crystal; space group; theory; calculated E_gap [eV]; experiment
rhombohedral AlLiK2F6; -; HSE06; 9.92; -
W2CeBaN6; Amm2; HSE06; 0.71; -
Ga4Hg3Se9; C2; DD-RSH-CAM with spin-orbit coupling; 1.80; -
schreibersite (NiFe2P); -; r2SCAN; 0.00; -
AgBiS2; R-3m; HSE06; 1.11; AgBiS2 (phase not stated): band gap = 0.9 eV (reflectivity)
Sn2TlCsTe6; P1; HSEsol; 1.50; -
GeSi2O6; I-42d; HSE06; 7.07; -
ZnBa2N2; I4/mmm; HSE06; 1.24; -
K2NiP2; Cmcm; HSE06 with spin-orbit coupling; 1.85; -
PtSe2Br6; P-1; rev-vdW-DF2; 1.26; -
SrGeTeO6; P312; DD-r²SCANH with spin-orbit coupling; 6.85; -
PbLi2F6; P-31m; HSE06; 5.56; -
BeNa2Si3; Pmma; r²SCAN+rVV10; 0.00; -
Zn2Ca3Li2As4; P-3m1; HSE06; 0.97; -
NaBaP; P-62m; r²SCAN+rVV10; 1.21; -
VNbO4; I41md; HSE06+D3; 2.37; -
MgP2H4; P-4m2; r2SCAN; 3.26; -
Ba3In2S5I2; I4/mmm; HSE06; 0.06; -
Li2NaB2O4F; Amm2; r2SCAN; 5.73; -
V2CeCaO8; I-4m2; HSE06; 3.24; -
Co3Pa2Si; P63/mmc; r2SCAN; 0.00; -
3R-NbS2; R3m; HSE06; 0.00; NbS2 (P63/mmc): band gap = 0 eV (a metal, no gap)
HgCl; Cmcm; HSE06; 3.34; HgCl (I4/mmm): band gap = 3.5 eV
LiIO4; P2/c; HSE06; 3.21; -